[r²SCAN] Bi12SiO20 (I23): formation energy = -1.47 eV per atom
[HSE06] Li2Mg3ZrO6 (C2/m), neutral O vacancy defect, O-rich limit: energy of formation = 6.94 eV
[r²SCAN] Hg3MoTe2 (P-6m2) (remark: with spin-orbit coupling): E_hull (compound itself excluded from the hull) = 58 meV per atom
[r2SCAN+rVV10] cubic CdS (F-43m): bulk modulus K = 63 GPa; vs experiment: CdS (wurtzite, P63mc): bulk modulus = 62 GPa (298 K)
[r2SCANh] KBa3CuTe4 (R3m): mean atomic volume = 39.4 Å³ per atom
[PBEsol] Cu2WMoO8 (P-1): total magnetic moment per atom = 0.00 μB/atom
[r²SCAN] (0001) Co3GaGe2 surface (P6/mmm), slab: large: COOH adsorption energy (r2SCAN) = -1.16 eV, HCOO adsorption energy (r2SCAN) = -1.42 eV, r2SCAN adsorption energy difference (COOH minus HCOO) = 0.26 eV
[PBEsol] Ta10NbPd (P4/mmm): total magnetic moment per atom = 0.00 μB/atom
[r²SCAN] (1 0 0) Nb5N8 surface (Cmm2): work function = 4.24 eV
[r2SCAN+rVV10] Li2Ag8Pb5Mg5S20 (I-4): mean atomic volume = 23.9 Å³ per atom
[r2SCAN+rVV10] BeGa2GeAs4 (I-42m): bulk modulus K = 77 GPa
[r2SCAN, against HSE06's band edges] La2TiO5 (Pnma), O vacancy defect: E_C − E_D of the O vacancy = 1.05 eV, deepest defect transition level, from the nearer of the VBM and CBM = 1.05 eV
[r2SCAN+rVV10] Nb5V7O30 (P2): mean atomic volume = 12.6 Å³ per atom
[r2SCAN+rVV10] rutile TiO2 (P42/mnm): mean atomic volume = 10.3 Å³ per atom; vs experiment: volume = 10.41 Å³/atom (diffraction)
[r²SCAN] W4Mo4Re3Si22 (C2/m): mean atomic volume = 13.3 Å³ per atom
[r²SCAN] Co9Ga8Sb2 (I4/mmm): formation energy = -0.12 eV per atom